Computed values

compound & space group & system & method & result & expt. \\
\hline
perovskite KMgF3 & Pm-3m & - & PBEsol & lowest optical phonon at the zone centre (negative if imaginary) 147.5 cm⁻¹; mean lattice thermal conductivity at 300 K 6.099 W/(m K); mean lattice thermal conductivity at 300 K with a single isotope of each element 6.148 W/(m K) & thermal conductivity = 10 W/(m K) (295 K) \\
W$_{2}$GeSi$_{3}$ & P4/mmm & - & HSE06 & lowest optical phonon at the zone centre (negative if imaginary) 136.7 cm⁻¹ & - \\
GeO$_{2}$ (germanium oxide) & I$\bar{4}$ & - & MACE-MPA-0 (machine-learned potential) & lowest optical phonon at the zone centre (negative if imaginary) 15.39 cm⁻¹ & - \\
Ga$_{2}$AuLa$_{3}$ & P4/mmm & (001) biaxial strain, ε = -1.5% & PET-OMat-S (machine-learned potential) & lowest optical phonon at the zone centre (negative if imaginary) 48.95 cm⁻¹ & - \\
Cd$_{2}$MgAsClI$_{2}$ & Pm & - & r2SCAN & lowest optical phonon at the zone centre (negative if imaginary) 26.20 cm⁻¹; mean electronic relative permittivity 4.619; long-wavelength refractive index (mean over directions) 2.149 & - \\
Bi$_{2}$Au$_{3}$La$_{3}$SbH$_{3}$ & R3 & - & PET-OMAD-S (machine-learned potential) & lowest optical phonon at the zone centre (negative if imaginary) 35.64 cm⁻¹ & - \\
Ti$_{3}$SeS & Cmcm & - & PBEsol & lowest optical phonon at the zone centre (negative if imaginary) 94.30 cm⁻¹ & - \\
CuHfP & P$\bar{6}$m2 & - & HISS+SOC & lowest optical phonon at the zone centre (negative if imaginary) 119.3 cm⁻¹ & - \\
Cu2Sb-type manganese aluminum germanide & - & (110) biaxial strain, ε = +2% & PBEsol & lowest optical phonon at the zone centre (negative if imaginary) 119.9 cm⁻¹ & - \\
AuRb$_{2}$Br & R$\bar{3}$m & in the unit cell of Rb$_{2}$AuCl & PBEsol & lowest optical phonon at the zone centre (negative if imaginary) 53.77 cm⁻¹; mean electronic relative permittivity 3.354; long-wavelength refractive index (mean over directions) 1.831; birefringence (extraordinary less ordinary index) -0.041 & - \\
chalcopyrite zinc tin diarsenide & - & (001) biaxial strain, ε = +1% & PBEsol & lowest optical phonon at the zone centre (negative if imaginary) 59.88 cm⁻¹ & - \\
ScTaO$_{4}$ (scandium orthotantalate) & I4$_{1}$md & - & r2SCAN & lowest optical phonon at the zone centre (negative if imaginary) 99.29 cm⁻¹; mean lattice thermal conductivity at 300 K 9.818 W/(m K); lattice thermal conductivity across the c axis at 300 K 9.314 W/(m K); lattice thermal conductivity along the c axis at 300 K 10.82 W/(m K); mean lattice thermal conductivity at 300 K with a single isotope of each element 9.820 W/(m K) & - \\
SeAt & P$\bar{1}$ & - & r2SCAN+D3(BJ) & lowest optical phonon at the zone centre (negative if imaginary) 42.91 cm⁻¹ & - \\
K2NiF4-type dibarium stannate & - & under uniaxial strain of +3% in the [100] direction & PBEsol & lowest optical phonon at the zone centre (negative if imaginary) 82.01 cm⁻¹; mean lattice thermal conductivity at 300 K 3.456 W/(m K); lattice thermal conductivity across the c axis at 300 K 3.557 W/(m K); lattice thermal conductivity along the c axis at 300 K 3.253 W/(m K); mean lattice thermal conductivity at 300 K with a single isotope of each element 3.466 W/(m K) & - \\
CaCsCO$_{3}$F & P$\bar{6}$m2 & - & SevenNet-0 (machine-learned potential) & lowest optical phonon at the zone centre (negative if imaginary) -137.6 cm⁻¹ & - \\
AuK$_{3}$C$_{4}$N$_{4}$ & R3c & - & PBEsol & lowest optical phonon at the zone centre (negative if imaginary) 33.06 cm⁻¹; mean electronic relative permittivity 2.686; long-wavelength refractive index (mean over directions) 1.639; birefringence (extraordinary less ordinary index) -0.017 & - \\